DFT results

We ran DFT-r2SCAN on neutral tellurium on the phosphorus site (Te_P) in La4GePTe2 (space group P2/m) (supercell size: 32 atoms) and found that its DOS near EF (about ±0.4 eV) is 0.346 states/eV per atom.
We ran DFT (LDA) on Ni6ZnSn (space group P-6m2) and found that its DOS near EF (about ±0.4 eV) is 1.189 states/eV per atom, its spin polarisation in the vicinity of the Fermi level is -15.34 % and its highest spin moment of any atom is 0.161 μ_B.
We ran DFT-HSE06 on Co2Ga2Ge (space group P-3m1) and found that its DOS near EF (about ±0.4 eV) is 0.448 states/eV per atom.
We ran r²SCAN+SOC on Zr4ZnPd17Ag2 (space group I4mm) and found that its DOS near EF (about ±0.4 eV) is 0.343 states/eV per atom.
When Nb12Pd3In (space group Pmmm) is calculated with r²SCAN+SOC, the DOS near EF (about ±0.4 eV) is 1.032 states/eV per atom.
Experiment gives Bi2Fe4O9 (Pbam) an ordered moment of 3.52 μB (single crystal, for Fe, 15 K, single-crystal neutron diffraction). We ran DFT-PBEsol on mullite-type Bi2Fe4O9 (remark: not the ground state) and found that its DOS near EF (about ±0.4 eV) is 0.585 states/eV per atom, its spin polarisation in the vicinity of the Fermi level is -61.74 % and its highest spin moment of any atom is 3.446 μ_B.
We ran DFT-r2SCAN on a neutral vacant aluminum site (Va_Al) (8-fold site) in NbNi2Al3 (space group P4/mmm) (supercell size: 24 atoms) and found that its DOS near EF (about ±0.4 eV) is 0.492 states/eV per atom.
We ran DFT-r2SCAN on a neutral Mo vacancy (6-fold site) in ZrMoCN (space group P3) (36-atom cell) and found that its DOS near EF (about ±0.4 eV) is 0.351 states/eV per atom.
When Fe6CoSi (space group P4/mmm) is calculated with DFT-r2SCAN, the DOS near EF (about ±0.4 eV) is 0.546 states/eV per atom, the spin polarisation in the vicinity of the Fermi level is -37.69 % and the highest spin moment of any atom is 2.670 μ_B.
When a neutral vacant scandium site (Va_Sc) (13-fold site) in Sc4CSe3 (space group Cmmm) (supercell size: 32 atoms) is calculated with DFT-r2SCAN, the DOS near EF (about ±0.4 eV) is 0.313 states/eV per atom.
We ran HSE12s on MgPd2In (space group P4/mmm) and found that its DOS near EF (about ±0.4 eV) is 0.266 states/eV per atom.
When neutral tin on the manganese site (Sn_Mn) in Mn2Pd4InSn (space group R-3m) (supercell size: 32 atoms) is calculated with DFT-HSE06, the DOS near EF (about ±0.4 eV) is 0.288 states/eV per atom, the spin polarisation in the vicinity of the Fermi level is -11.93 %, the net magnetic moment of the simulation cell (spin only) is 31.24 μ_B and the highest spin moment of any atom is 4.436 μ_B.
We ran mBEEF on YCu4Al2 (space group I4/mmm) and found that its DOS near EF (about ±0.4 eV) is 0.349 states/eV per atom.
When neutral tantalum on the titanium site (Ta_Ti) (site 3 of 3) in Ti3Ta4SiC4 (space group P3m1) (supercell size: 48 atoms) is calculated with optPBE-vdW, the DOS near EF (about ±0.4 eV) is 0.502 states/eV per atom.
We ran DFT-PBEsol on nickel replacing gold (Ni_Au) in Au2Cu (space group I4/mmm) (1 in every 18 substituted) (remark: doubtful: the cells may differ in a second way, such as a distortion that only some of them made, so their differences needn't come from the stated change) and found that its DOS near EF (about ±0.4 eV) is 0.303 states/eV per atom.
We ran HSEsol on neutral titanium on the zinc site (Ti_Zn) in Ti3ZnN (space group Pm-3m) (supercell size: 35 atoms) and found that its DOS near EF (about ±0.4 eV) is 0.480 states/eV per atom.